Computed values

Ba2Y2O5 (C2/m) (-4.5% uniaxial strain along [100], other dimensions held) was studied in DFT (PBEsol), where its low-frequency dielectric constant equals 15.5.
AgCuZnSiSe4 (I-4) (-1% biaxial strain in the (100) plane) was studied in DFT (PBEsol), where its ΔE vs. the undeformed cell equals 0.988 meV atom⁻¹ and its average in-plane stress (σxx + σyy)/2 (tensile > 0) equals -0.720 GPa.
Within SevenNet-l3i5+D3(BJ) (machine-learned potential), K2CaI4 (C2/m) (remark: doubtful: it relaxed to a cell whose proportions differ from the given one's by over 8%) is found to have an elastic Debye temperature θD of 134.4 K.
Within r²SCAN+SOC, Mg2ScPd3 (P4/mmm) is found to have an enthalpy of formation of -0.80 eV per atom.
Within MACE-MPA-0 (machine-learned potential), Hf2BSe (R3m) is found to have an enthalpy of formation of -1.04 eV per atom.
Within PBEsol+D3(BJ), CsBC (P-6m2) is found to have an enthalpy of formation of 0.60 eV per atom.
MgZn3Se4 (P-43m) was studied in HISS+SOC, where its K0 equals 63 GPa.
SeO2 (P42/mbc) (-3% biaxial strain in the (001) plane, other dimensions held) was studied in HSE06+D3(BJ), where its calculated band gap equals 5.12 eV.
Cd4HgTe5 (R3m) was studied in HSE06 hybrid DFT, where its calculated band gap equals 0.98 eV. In the lab, Cd4HgTe5 (alloy, F-43m) shows a band gap of 1.05 eV (300 K, optical transmission).
Within HSE06 hybrid DFT, VPtGe (P2_1/m) (+1.5% biaxial strain in the (100) plane) is found to have an average DOS within approximately ±0.2 eV of the Fermi level of 0.346 states/eV per atom, a ΔE vs. the undeformed cell of 5.783 meV atom⁻¹ and an average in-plane stress (σxx + σyy)/2 (tensile > 0) of 4.153 GPa.
In2GaBi3 (I-4m2) was studied in HSE06 hybrid DFT, where its average DOS within approximately ±0.2 eV of the Fermi level equals 0.036 states/eV per atom.
Within r2SCAN meta-GGA, Ir3Au (R-3m) (+1% biaxial strain in the (0001) plane) is found to have a V/N of 15.2 A^3/atom.